First-principles data

B1 SrO
functional: PET-OMat-S (machine-learned potential)
κl,avg (300 K): 10.07 W m-1 K-1
isotopically pure lattice thermal conductivity κ_pure at room temperature, averaged over x, y and z: 10.10 W m-1 K-1
lab value: thermal conductivity = 10 W/(m K) (300 K)

BAlN2 (Pmc21)
functional: PET-OMat-S (machine-learned potential)
κl,avg (300 K): 49.98 W m-1 K-1
isotopically pure lattice thermal conductivity κ_pure at room temperature, averaged over x, y and z: 50.73 W m-1 K-1

2H-Si, at a pressure of 4 GPa
functional: PET-OMat-S (machine-learned potential)
κl,avg (300 K): 113.2 W m-1 K-1
in-plane (⊥ c) lattice thermal conductivity at room temperature: 114.7 W m-1 K-1
c-axis lattice thermal conductivity at room temperature: 110.0 W m-1 K-1
isotopically pure lattice thermal conductivity κ_pure at room temperature, averaged over x, y and z: 119.2 W m-1 K-1
lab value: Si (diamond cubic, Fd-3m) at ambient pressure: thermal conductivity = 150 W/(m K) (300 K); Si (diamond, Fd-3m) at ambient pressure: thermal conductivity = 1.45 W/(cm K) (300 K), thermal conductivity = 150 W/(m K)

GaAs
functional: PET-OMat-S (machine-learned potential)
κl,avg (300 K): 31.08 W m-1 K-1
isotopically pure lattice thermal conductivity κ_pure at room temperature, averaged over x, y and z: 31.69 W m-1 K-1
lab value: thermal conductivity = 0.455 W/(cm K) (300 K, lattice part)